Simulation summary

[LDA] Sb (Pm-3m), at 3 GPa: density of states within about 0.2 eV of the Fermi energy = 0.466 states/eV per atom, average Fermi velocity = 16.03 10⁵ m/s
[PBE] YScAlN3 (P3m1): static k value = 45
[PBEsol] Zn2SSe (P3m1): V/N = 21 Å^3/atom
[HSE06] AlGa2SbAs2 (P3m1): calculated band gap = 0.7 eV
[PBEsol] LuDyFe4 (F-43m): magnetic moment = 0.1 μB per atom
[PET-OMat-S (machine-learned potential)] RuMn3Se8 (R-3): ΔEf = -0.4 eV/atom
[PBEsol] HfZrMo2O8 (P2/m): me* = 0.84 m₀
[MACE-MPA-0 (machine-learned potential)] Hg5Se4Te (I-4m2), +0.5% [100] uniaxial strain: V/N = 32 Å^3/atom
[PBE] Ta2WMo2C5 (P3m1): density of states within about 0.2 eV of the Fermi energy = 0.406 states/eV per atom
[RPBE] zinc-blende ZnS (F-43m), -0.8% uniaxial strain along [110]: calculated minimum direct band gap = 2.151 eV; vs observed: unstrained ZnS (zincblende, F-43m): band gap 3.66 eV (300 K)
[PBE+D3(BJ)] PbHgSeTe (P3m1): me* = 0.10 m₀
[r2SCAN] Ge3Sb2S3Te3 (Cm), (100) in-plane biaxial strain of +0.75%: longest Te bond length in the first coordination shell = 3.380 Å, strain along the (100) plane normal = -0.491 %
[r2SCAN+D4] LuSi (lutetium monosilicide) (Cmcm): density of states within about 0.2 eV of the Fermi energy = 0.418 states/eV per atom, average Fermi velocity = 5.518 10⁵ m/s
[optB86b-vdW] Mo3ReS5Se3 (Pm): calculated band gap = 0.0 eV
[PW91] Nb2CN (P3m1): density of states within about 0.2 eV of the Fermi energy = 0.701 states/eV per atom, average Fermi velocity = 3.662 10⁵ m/s
[revPBE] FeO (I-4m2), at 4.5 GPa: density of states within about 0.4 eV of the Fermi energy = 1.069 states/eV per atom, largest on-site spin moment = 2.745 Bohr magnetons; vs observed: FeO (Fm-3m): ordered moment 4.03 μB (for Fe, for the composition Fe₀.₉₉O, at 8 K, by neutron diffraction, on a powder)